DFT results

We ran GGA-PBEsol on Mg1 Pb3 Sn1 Te5 (space group R3m) ([11-20] axis strained uniaxially by -2%) and found that its total energy per atom referenced to zero strain is 2.001 meV per atom and its uniaxial stress σ (positive in tension) is -1.014 GPa.
When Co2 Fe1 Ni9 (space group P4/mmm) (at 8 GPa) is calculated with PBEsol+DMFT, the largest local d moment surviving at long times in the paramagnet is 2.408 μB and the largest instantaneous d-shell magnetic moment is 2.666 μB.
We ran PBEsol+DMFT on Br1 Ca1 O6 Rh1 (space group P312) (biaxial ε<sub>∥</sub> = -2.4%, (0001) plane) and found that its largest local d moment surviving at long times in the paramagnet is 0.041 μB and its largest instantaneous d-shell magnetic moment is 1.105 μB.
When Mo1 S5 Se1 Ta2 (space group Cm) ([100], [010] shear strain component = +4.5%) is calculated with HSE06+D3(BJ), the density of states within about 0.2 eV of the Fermi energy is 0.447 states/eV per atom, the total energy per atom referenced to zero strain is 9.309 meV per atom and the shear component of the stress tensor is 3.759 GPa.
We ran GGA-PBEsol on Nb4Ag3 (space group P6/mmm) (on the lattice of Nb4Cu3) and found that its elastic tensor component C<sub>33</sub> is 521.7 GPa, its elastic tensor component C<sub>44</sub> is 75.50 GPa, its ν<sub>VRH</sub> is 0.363, its longitudinal acoustic velocity (polycrystalline average) is 6.436 km/s, its v<sub>t</sub> (polycrystal) is 2.982 km/s and its θ<sub>D</sub> from the mean sound velocity is 406.6 K.
We ran PBEsol+DMFT on Al4 Mn3 Ni1 (space group Fmmm) and found that its largest local d moment surviving at long times in the paramagnet is 2.534 μB and its largest instantaneous d-shell magnetic moment is 2.929 μB.
We ran PBEsol+DMFT on Cl6 Mn1 Sn1 (space group P312) (remark: not the ground state) and found that its largest local d moment surviving at long times in the paramagnet is 4.816 μB and its largest instantaneous d-shell magnetic moment is 4.835 μB.
When Al1 C4 Ta3 (space group C2/m) is calculated with r²SCAN, the atomic volume is 10.8 Å3/atom.
We ran r²SCAN on Au1 Pd2 Te6 (space group P-31m) (biaxial ε<sub>∥</sub> = +1.2%, (0001) plane) and found that its atomic volume is 25.6 Å3/atom.
When Ge5 Se12 Sn1 (space group C2) (+2% [100] uniaxial strain, lateral dimensions fixed) is calculated with r²SCAN, the calculated direct band gap is 1.927 eV.
When Co1 Fe4 Ni3 (space group P4mm) (biaxial ε<sub>∥</sub> = +1%, (100) plane) is calculated with MACE-MPA-0 (machine-learned potential), the atomic volume is 11.7 Å3/atom.
In experiments on C6H14N4O4S2 (P-1) at ambient pressure, the volume is 10.85 Å³/atom (300 K, diffraction). We ran rVV10 on C<sub>6</sub>H<sub>14</sub>N<sub>4</sub>O<sub>4</sub>S<sub>2</sub> (space group P-1) (at 1 GPa) and found that its atomic volume is 9.3 Å3/atom.
We ran rVV10 on C2 Cu1 N2 Se2 (space group C2/m) (at 1 GPa) (remark: doubtful) and found that its density of states within about 0.2 eV of the Fermi energy is 0.369 states/eV per atom and its maximum local spin moment is 0.000 μB.
When In1 La1 S2 (space group R-3m) (biaxial ε<sub>∥</sub> = +3%, (0001) plane) is calculated with evGW0@r2SCAN, the calculated energy gap is 2.45 eV.
When S2 Ta1 Te2 Ti1 (space group P3m1) is calculated with PBEsol+DMFT, the largest local d moment surviving at long times in the paramagnet is 0.133 μB, the largest instantaneous d-shell magnetic moment is 1.517 μB and the ratio of the quasiparticle effective mass to the band mass is 1.071.
When Bi2 O7 Sr2 (space group C2/m) (constrained to the Sr<sub>2</sub>V<sub>2</sub>O<sub>7</sub> lattice) is calculated with sX-LDA, the calculated energy gap is 2.44 eV.
When As1 I1 Te1 (space group P2<sub>1</sub>/m) ((100)-plane biaxial strain: +2.4%, cell clamped out of plane) is calculated with rev-vdW-DF2, the directionally averaged hole effective mass (harmonic mean) is 0.559 m0, the total energy per atom referenced to zero strain is 7.051 meV per atom and the average in-plane normal stress (+ tensile, − compressive) is 1.394 GPa.
We ran r²SCAN on N4 Sc2 Ti3 (space group P-3m1) (constrained to the Sc<sub>2</sub>Zr<sub>3</sub>N<sub>4</sub> lattice) and found that its ⟨d<sub>NN</sub>⟩ is 2.225 Å and its mean first-shell distance ⟨R⟩ for the Ti site is 2.201 Å.
When Cu1 Rh1 Se4 Sn1 (space group Imma) is calculated with MACE-MPA-0 (machine-learned potential), the B<sub>0</sub> is 66 GPa.
When TaNiGa2 (space group P4/mmm) is calculated with GGA-PBEsol, the frequency of the lowest Γ-point optical mode (negative values denote imaginary frequencies) is 96.35 cm-1.
We ran rev-vdW-DF2 on O11 Sc2 Si4 (space group P-1) ([100] axis strained uniaxially by +1.6%) and found that its total energy per atom referenced to zero strain is 1.358 meV per atom and its uniaxial stress σ (positive in tension) is 2.018 GPa.
We ran LDA on VSb3Se8 (space group R-3m) and found that its density of states within about 0.4 eV of the Fermi energy is 0.421 states/eV per atom, its spin polarization around the Fermi energy is 14.13 % and its maximum local spin moment is 0.968 μB.
When Hg2 Mg1 Se1 Te2 (space group P3m1) is calculated with GGA-PBEsol, the formation energy is -0.46 eV per atom.
We ran r²SCAN on Al2 Mg1 O4 (space group R3m) ([11-20] axis strained uniaxially by -3.6%) and found that its total energy per atom referenced to zero strain is 11.94 meV per atom and its uniaxial stress σ (positive in tension) is -11.49 GPa.
When stannite-type Cu<sub>2</sub>CdSiTe<sub>4</sub> is calculated with HSE06, the electron effective mass m* is 0.12 m0.
We ran AM05 on Co1 Fe2 Ni3 Pt2 (space group Pmmm) and found that its density of states within about 0.2 eV of the Fermi energy is 0.715 states/eV per atom, its spin polarization around the Fermi energy is -45.40 % and its maximum local spin moment is 2.947 μB.
We ran LDA on C<sub>5</sub>H<sub>10</sub>N<sub>10</sub>S<sub>2</sub> (space group P-1) (remark: doubtful) and found that its directionally averaged hole effective mass (harmonic mean) is 6.959 m0.
We ran MACE-MPA-0 (machine-learned potential) on ScGaMgO4 (space group R3m) and found that its frequency of the lowest Γ-point optical mode (negative values denote imaginary frequencies) is 113.5 cm-1.
We ran r²SCAN on N7 Ru3 Ti2 Zr2 (space group R3m) (biaxial ε<sub>∥</sub> = -1%, (0001) plane) and found that its perpendicular strain ε<sub>⊥</sub> along the (0001) normal is 1.170 %.
We ran GGA-PBEsol on ordered SrTa<sub>0.5</sub>Nb<sub>0.5</sub>NO<sub>2</sub> (space group P4cc) (at 2.5 GPa) and found that its directionally averaged hole effective mass (harmonic mean) is 0.497 m0.
We ran r²SCAN on B1 Ir1 (space group Cmcm) ((010)-plane biaxial strain: +3%, cell clamped out of plane) and found that its ⟨d<sub>NN</sub>⟩ is 2.115 Å, its shortest B–neighbor distance in the first coordination shell is 2.115 Å and its maximum first-shell bond length around boron is 2.414 Å.
We ran PET-MAD-S 1.6 (machine-learned potential) on Ag1 Al3 Cd1 Cu1 Y3 (space group P-6) and found that its frequency of the lowest Γ-point optical mode (negative values denote imaginary frequencies) is 92.36 cm-1.